Calculated properties

DD-r²SCANH predicts that C10H4F3NO2S (P21/c) (at 2 GPa) has a calculated band-gap energy of 5.1 eV.
GGA-PBEsol predicts that Ni5Zn (Cmmm) (remark: without LO-TO splitting) has a highest optical phonon frequency at Γ of 294 cm⁻¹.
OFR2 predicts that Hg4Pd4La3 (Immm) has a formation energy from the elements of -0.7 eV per atom.
Experiment gives unstrained InAu3 (Pmmn) a volume of 17.98 Å³/atom (diffraction). r²SCAN gives InAu3 (Pmmn) ((001) biaxial strain, ε = +1.5%) a volume per atom of 19 Å3/atom.
GGA-PBEsol gives OsBaF6 (R-3m) (at 2.5 GPa) a magnetic moment per atom of 0.2 μ_B/atom.
PET-OMat-S (machine-learned potential) gives TaHfScO6 (P-31c) ((0001) biaxial strain, ε = -0.75%) a volume per atom of 12 Å3/atom.
GGA-PBEsol gives CoVSb (F-43m) (noncoplanar tetrahedral spin state) a largest local spin magnetic moment μ_spin of 0.980 Bohr magnetons and a relative energy (FM start = 0) of 54.51 meV per V atom.
HSE predicts that AlIn3P2As2 (Cmm2) has a volume per atom of 26 Å3/atom.